DFT results

Calculations on ZrSi4C5 in R3m with PW91 yield a theoretical E$_{g}$ of 0.98 eV.

Calculations on orthorhombic WMo$_{5}$C$_{6}$ in No. 38 (-1.5% uniaxial deformation along [001]) with TPSS yield a density of states within about 0.4 eV of the Fermi energy of 0.208 states/eV per atom, an energy difference ΔE with respect to the unstrained lattice of 4.124 meV/atom and a uniaxial stress (+ tensile, − compressive) of -8.545 GPa.

Calculations on rhombohedral Cr2AlNbS6 in R3, rhombohedral with hybrid DFT (HSE06) yield a magnetic moment of 0.40 μB per atom.

Calculations on hexagonal Sn$_{3}$Ge$_{3}$P$_{5}$N$_{3}$ in No. 174 with DFT (PBEsol) yield a unit-cell edge length a of 9.671 angstrom, a length of lattice vector c of 3.382 angstrom, a calculated density of 4.673 g cm⁻³ and a mean nearest-neighbor separation of 2.148 angstrom.

With PBEsol+D3, we obtain for tetragonal ordered Sn$_{0.2}$Si$_{0.8}$C in No. 119 (shear strain of +3.6% between the [100] and [001] directions) an energy difference ΔE with respect to the unstrained lattice of 8.934 meV/atom and a shear component of the stress tensor of 6.967 GPa.

With MACE-MPA-0 (machine-learned potential), we obtain for YTaO4 in Pbcn a volume per atom of 13.1 Å3/atom. In the lab, YTaO4 (P2/c) shows a volume of 12.22 Å³/atom (diffraction).

With BLYP, we obtain for tetragonal Fe$_{2}$CoCu in No. 123 (remark: doubtful: it includes the strain energy of another functional's geometry) a total-energy difference E − E(ordered Pmmm) of -13.58 meV/atom.

Calculations on orthorhombic ordered Zr$_{0.5}$Ti$_{0.5}$Si in No. 31 (-0.8% (001) biaxial strain) with DFT (PBE) yield a unit-cell edge length a of 3.698 angstrom, a b lattice parameter of 6.717 angstrom, a length of lattice vector c of 5.204 angstrom, a calculated density of 5.016 g cm⁻³, a mean nearest-neighbor separation of 2.535 angstrom and a smallest first-neighbour distance of zirconium of 2.706 angstrom.

With WC, we obtain for CuGaSi in P4/nmm (-1.5% biaxial strain in the (001) plane) a density of states within about 0.2 eV of the Fermi energy of 0.278 states/eV per atom.

Calculations on Mg3FeAlO6 in R3m with PBE+U yield a volume per atom of 11.1 Å3/atom.

Calculations on zinc-blende cadmium oxide with PBE0 yield a theoretical E$_{g}$^dir of 1.482 eV. When CdO (Fm-3m) is measured, the smallest direct gap is 2.3 eV (approximate).

Calculations on a 2D form of TaSnTe$_{4}$ with LDA (VWN) yield a theoretical E$_{g}$ of 0.00 eV.

With DFT (r2SCAN), we obtain for rhombohedral RuCo in No. 166 (remark: not the ground state; doubtful: it includes the strain energy of another functional's geometry) a formation energy of 0.26 eV atom⁻¹.

With DFT (PBE), we obtain for hexagonal Rb$_{2}$CdHfSe$_{4}$ in No. 187 a volume per atom of 36.0 Å3/atom.

With SevenNet-0+D3(BJ) (machine-learned potential), we obtain for rhombohedral ordered Ga$_{0.8}$Al$_{0.2}$P in No. 160 a G$_{VRH}$ of 27.20 GPa, a modulus of elasticity (Hill average) of 73.27 GPa, an elastic stiffness c11 of 120.7 GPa, an elastic stiffness c12 of 62.27 GPa, an elastic stiffness c13 of 56.58 GPa and an elastic stiffness c33 of 126.3 GPa.

Calculations on zircon-type thorium germanate (-2% uniaxial deformation along [100]) with SevenNet-0 (machine-learned potential) yield a volume per atom of 14.5 Å3/atom. In experiments on unstrained ThGeO4 (I41/amd), the volume is 14.24 Å³/atom (diffraction).